Calculated properties

Formula, Space group, Case, Functional, Remark, Calculated minimum direct energy gap [eV], lab value
α-bismuth telluride, -, geometry: r2SCAN-rVV10, DD-r²SCANH, -, 0.85, smallest direct gap 0.18 eV
CuPbAsS3, No. 31, -, r²SCAN+rVV10, -, 1.02, band gap 1.31 eV (orthorhombic)
spinel cadmium indium sulfide, -, -, r²SCANh, -, 2.52, "smallest direct gap 2.62 eV (spinel, 300 K, allowed transition, optical)"
orthorhombic neodymium gallate, -, -, vdW-DF2, 4f levels left out, 2.91, smallest direct gap 6.29 eV (generalized ellipsometry)
pyrite-type NiS2, Pa-3, -, PBE0, -, 3.27, -
pyrite-type manganese ditelluride, -, -, hybrid DFT (HSE06), -, 0.91, -
Pb2V2O5(SeO3)2, P-1, on the r2SCAN structure, an optimally tuned hybrid with spin-orbit coupling, -, 4.18, -
rock-salt potassium iodide, -, geometry: r2SCAN-rVV10, LC-ωPBE, -, 9.89, band gap 6.0 eV (rocksalt)
half-Heusler HfNiSn, F-43m, -, B3LYP, -, 1.90, -
Ti2Sm2O5S2, No. 139, -, RPBE, 4f levels left out, 0.93, band gap 2.0 eV (approximate value)
NaSb, No. 14, -, rev-vdW-DF2, -, 0.58, band gap 0.82 eV
manganese tungstate, No. 13, -, DFT (r2SCAN), -, 1.69, -
ScSI, Pmmn, -, BEEF-vdW, -, 1.84, -
cadmium telluromolybdate, No. 113, geometry: r2SCAN-rVV10, an optimally tuned hybrid with spin-orbit coupling, -, 4.97, band gap 3.59 eV (tetragonal)
P2Se5, P21/c, on the r2SCAN+rVV10 structure, HISS, -, 2.35, -
rhombohedral antimony triiodide, -, -, PBE0, -, 3.74, band gap 2.2 eV